formula, symmetry, case, theory, remark, result, measured
magnesia, Fm3̄m, "biaxial ε∥ = +3.6%, (110) plane", PBEsol on HSE06 bands with spin–orbit coupling, -, "isotropically averaged electron mobility μe at room temperature 246.4 cm2/V·s; average electron mobility in the strained plane at room temperature 248.7 cm2/V·s; 300 K electron mobility, perpendicular to the plane of strain 241.9 cm2/V·s", unstrained MgO (Fm-3m): electron mobility 10 cm²/(V s)
AlN, Fm-3m, at 15 GPa, PBEsol on HSE06 bands with spin–orbit coupling, -, isotropically averaged electron mobility μe at room temperature 529.5 cm2/V·s; Tr(μh)/3 at room temperature 89.90 cm2/V·s, "AlN (P63mc) at ambient pressure: electron mobility 426 cm²/(V s); AlN (wurtzite, P63mc) at ambient pressure: hole mobility 14 cm²/(V s) (300 K, intrinsic)"
InGaAl2N4, R-3m, -1% biaxial strain in the (0001) plane, PBEsol on HSE06 bands with spin–orbit coupling, -, "isotropically averaged electron mobility μe at room temperature 471.2 cm2/V·s; average electron mobility in the strained plane at room temperature 434.2 cm2/V·s; 300 K electron mobility, perpendicular to the plane of strain 545.3 cm2/V·s; Tr(μh)/3 at room temperature 27.72 cm2/V·s; average hole mobility in the strained plane at room temperature 31.02 cm2/V·s; μp normal to the strained plane at room temperature 21.11 cm2/V·s", -
TiPdGe, F-43m, -, PBEsol on HSE06 bands with spin–orbit coupling, -, isotropically averaged electron mobility μe at room temperature 104.5 cm2/V·s; Tr(μh)/3 at room temperature 69.71 cm2/V·s, -
zincblende zinc(II) sulfide, -, -, PBEsol on HSE06 bands with spin–orbit coupling, -, "isotropically averaged electron mobility μe at room temperature 440.2 cm2/V·s; average electron mobility in the strained plane at room temperature 440.2 cm2/V·s; 300 K electron mobility, perpendicular to the plane of strain 440.2 cm2/V·s; Tr(μh)/3 at room temperature 43.93 cm2/V·s; average hole mobility in the strained plane at room temperature 43.93 cm2/V·s; μp normal to the strained plane at room temperature 43.93 cm2/V·s", "electron mobility 165 cm²/(V s) (cubic, 300 K), hole mobility 0.001 m²/(V s) (cubic, 298 K)"
CdSiN₂, I4̄2d, "biaxial ε∥ = -0.75%, (001) plane", PBEsol on HSE06 bands with spin–orbit coupling, -, "isotropically averaged electron mobility μe at room temperature 240.5 cm2/V·s; average electron mobility in the strained plane at room temperature 259.0 cm2/V·s; 300 K electron mobility, perpendicular to the plane of strain 203.6 cm2/V·s; Tr(μh)/3 at room temperature 38.51 cm2/V·s; average hole mobility in the strained plane at room temperature 42.81 cm2/V·s; μp normal to the strained plane at room temperature 29.89 cm2/V·s", -
InBN₂, P4̄m2, +1.5% strain applied along the [001] axis, PBEsol on HSE06 bands with spin–orbit coupling, -, "isotropically averaged electron mobility μe at room temperature 748.8 cm2/V·s; electron mobility parallel to the applied stress at room temperature 724.4 cm2/V·s; average electron mobility perpendicular to the stress at room temperature 761.0 cm2/V·s; Tr(μh)/3 at room temperature 75.77 cm2/V·s; μp (∥ stress, 300 K) 71.52 cm2/V·s; average μh normal to the stress axis at room temperature 77.89 cm2/V·s", -
KAlSi, P-6m2, -, PBEsol on HSE06 bands with spin–orbit coupling, -, "isotropically averaged electron mobility μe at room temperature 221.3 cm2/V·s; ab-plane electron mobility μe at room temperature 276.1 cm2/V·s; μe along c at room temperature 111.6 cm2/V·s; Tr(μh)/3 at room temperature 154.6 cm2/V·s; μh (⊥ c, 300 K) 203.7 cm2/V·s; μh (∥ c, 300 K) 56.34 cm2/V·s", -
lithium zinc phosphide, P6₃mc, -, PBEsol on HSE06 bands with spin–orbit coupling, -, "isotropically averaged electron mobility μe at room temperature 130.8 cm2/V·s; ab-plane electron mobility μe at room temperature 116.5 cm2/V·s; μe along c at room temperature 159.4 cm2/V·s; Tr(μh)/3 at room temperature 244.8 cm2/V·s; μh (⊥ c, 300 K) 110.5 cm2/V·s; μh (∥ c, 300 K) 513.4 cm2/V·s", "LiZnP (F-43m): electron mobility 5.7 cm²/(V s), electron mobility 25 cm²/(V s) (1e+16 carriers per cm³, 295 K, Hall mobility, Hall effect), hole mobility 25 cm²/(V s) (295 K, Hall mobility, van der Pauw Hall effect), hole mobility 25 cm²/(V s)"
MgTiRhGa, F4̄3m, -, PBEsol on HSE06 bands with spin–orbit coupling, -, isotropically averaged electron mobility μe at room temperature 36.50 cm2/V·s; Tr(μh)/3 at room temperature 29.42 cm2/V·s, -
YScIn₂N₄, P4mm, -1% strain applied along the [001] axis, PBEsol on HSE06 bands with spin–orbit coupling, doubtful, "isotropically averaged electron mobility μe at room temperature 130.3 cm2/V·s; average electron mobility perpendicular to the stress at room temperature 195.5 cm2/V·s; μp (∥ stress, 300 K) 112.3 cm2/V·s", -
GaAlBP₃, P3m1, "biaxial ε∥ = -0.75%, (0001) plane", PBEsol on HSE06 bands with spin–orbit coupling, -, "isotropically averaged electron mobility μe at room temperature 288.3 cm2/V·s; average electron mobility in the strained plane at room temperature 244.1 cm2/V·s; 300 K electron mobility, perpendicular to the plane of strain 376.6 cm2/V·s; Tr(μh)/3 at room temperature 380.0 cm2/V·s; average hole mobility in the strained plane at room temperature 497.7 cm2/V·s; μp normal to the strained plane at room temperature 144.6 cm2/V·s", -
RbAlAsH, P3m1, -, PBEsol on HSE06 bands with spin–orbit coupling, -, "isotropically averaged electron mobility μe at room temperature 258.0 cm2/V·s; ab-plane electron mobility μe at room temperature 344.3 cm2/V·s; μe along c at room temperature 85.52 cm2/V·s; Tr(μh)/3 at room temperature 37.63 cm2/V·s; μh (⊥ c, 300 K) 56.20 cm2/V·s; μh (∥ c, 300 K) 0.505 cm2/V·s", -
GeSi3, Pmmn, -1.5% biaxial strain in the (001) plane, PBEsol on HSE06 bands with spin–orbit coupling, doubtful, "isotropically averaged electron mobility μe at room temperature 736.7 cm2/V·s; average electron mobility in the strained plane at room temperature 611.7 cm2/V·s; 300 K electron mobility, perpendicular to the plane of strain 986.7 cm2/V·s; Tr(μh)/3 at room temperature 2715 cm2/V·s; average hole mobility in the strained plane at room temperature 2789 cm2/V·s; μp normal to the strained plane at room temperature 2565 cm2/V·s", -
MgCdSTe, R3m, -, PBEsol on HSE06 bands with spin–orbit coupling, doubtful, "isotropically averaged electron mobility μe at room temperature 350.0 cm2/V·s; ab-plane electron mobility μe at room temperature 335.0 cm2/V·s; μe along c at room temperature 379.9 cm2/V·s; average electron mobility in the strained plane at room temperature 335.0 cm2/V·s; 300 K electron mobility, perpendicular to the plane of strain 379.9 cm2/V·s; Tr(μh)/3 at room temperature 88.21 cm2/V·s", -
InAl2N3, P-3m1, at 9 GPa, PBEsol on HSE06 bands with spin–orbit coupling, -, "isotropically averaged electron mobility μe at room temperature 481.2 cm2/V·s; ab-plane electron mobility μe at room temperature 453.6 cm2/V·s; μe along c at room temperature 536.4 cm2/V·s; Tr(μh)/3 at room temperature 52.20 cm2/V·s; μh (⊥ c, 300 K) 35.04 cm2/V·s; μh (∥ c, 300 K) 86.52 cm2/V·s", -